Calculated properties

compound; space group; system; method; remark; result; measured
Mg2ZnO3; P-3m1; (10-10) surface, 5.2 Å film; PBEsol; -; "mean nearest-neighbour (NN) spacing 1.968 Å; slab thickness between the outermost nuclei 4.423 Å; shortest nearest-neighbor distance 1.894 Å"; -
L12 Fe3Pd; Pm-3m; (111) surface, 6.4 Å film; PBEsol; -; work function 4.9 eV; -
Fe; Fm-3m; (111) surface, 3.9 Å film; PW91; -; work function 3.9 eV; Fe (Im-3m): work function = 4.3 eV (single crystal, (111) face)
WMoSeTe₃; P3m1, no. 156; As atom occupying a Te lattice site (AsTe) (site 2 of 3), substitution level 1/12; PBE; doubtful; "total spin magnetic moment of the cell 0.331 μB; maximum atom-resolved spin moment 0.083 μB"; -
TiTaCoAl₃(010) surface; Amm2, no. 38; t_film = 7.3 Å; LDA; -; work function 4.3 eV; -
ordered Mg₀.₅Zn₀.₅O; R3̄m, no. 166; N atom occupying an O lattice site (NO) (next to 3 Mg and 3 Zn), substitution level 1/16; LDA; doubtful; total spin magnetic moment of the cell 0.989 μB; -
Ta2N; P-31m; -; r2SCAN; -; enthalpy of formation -1.0 eV atom⁻¹; formation enthalpy = -270.7 kJ/mol (298.15 K, combustion bomb calorimetry)
tin(IV) sulfide; -; atomically thin sheet; PBEsol; -; "a-axis lattice constant 3.644 Å; mean nearest-neighbour (NN) spacing 2.570 Å; vertical distance between the top and bottom atoms 2.950 Å; average distance from S to its 3 nearest neighbors 2.570 Å"; -